ZnHg2S2Se [C2, monoclinic]; DFT (PBEsol); bulk elastic modulus 34 GPa
SnGePb4 [P3m1]; PET-OMAD-S (machine-learned potential); bulk elastic modulus 32 GPa
LiAg2BiCl6 [R3, rhombohedral]; PET-MAD-S 1.6 (machine-learned potential); bulk elastic modulus 31 GPa
Fe5CoNi6 [Cmmm, orthorhombic]; EAM (force field); bulk elastic modulus 146 GPa
rock-salt indium arsenide [Fm-3m, cubic]; DFT-LDA; bulk elastic modulus 76 GPa [experiment: bulk modulus = 40.6 GPa (6-coordinate, high-pressure phase)]
Rh2Al2Sn [P-3m1, trigonal], lattice fixed to that of Rh2In2Sn; PET-OMAD-S (machine-learned potential); bulk elastic modulus 79 GPa
RbLiAg2Se2 [C2/m, monoclinic]; PET-OMat-S (machine-learned potential); bulk elastic modulus 10 GPa
TiRuRhTl [F-43m, cubic]; DFT (PBEsol); bulk elastic modulus 205 GPa
GeSi2C2Sn [I-4m2, tetragonal]; PET-OMat-S (machine-learned potential); bulk elastic modulus 113 GPa
MgHf4N5 [I4/m, tetragonal]; MACE-MPA-0 (machine-learned potential); bulk elastic modulus 239 GPa
Sc4InC2Pb [P-6m2]; r2SCAN meta-GGA; bulk elastic modulus 93 GPa
Sr2Mg2ZnIn3Si4 [Cm]; DFT (PBEsol); bulk elastic modulus 48 GPa
NbAs (niobium arsenide) [I4_1md, tetragonal]; rev-vdW-DF2; bulk elastic modulus 161 GPa [experiment: bulk modulus = 179.6 GPa (tetragonal, powder, 300 K, high-pressure XRD)]
La2SnI2 [R-3m, rhombohedral]; optPBE-vdW; bulk elastic modulus 20 GPa
KNaMnH6 [P4/nmm, tetragonal]; DFT (PBEsol); bulk elastic modulus 19 GPa
Cd3HgS3Se [P4/mmm]; DFT (PBEsol); bulk elastic modulus 81 GPa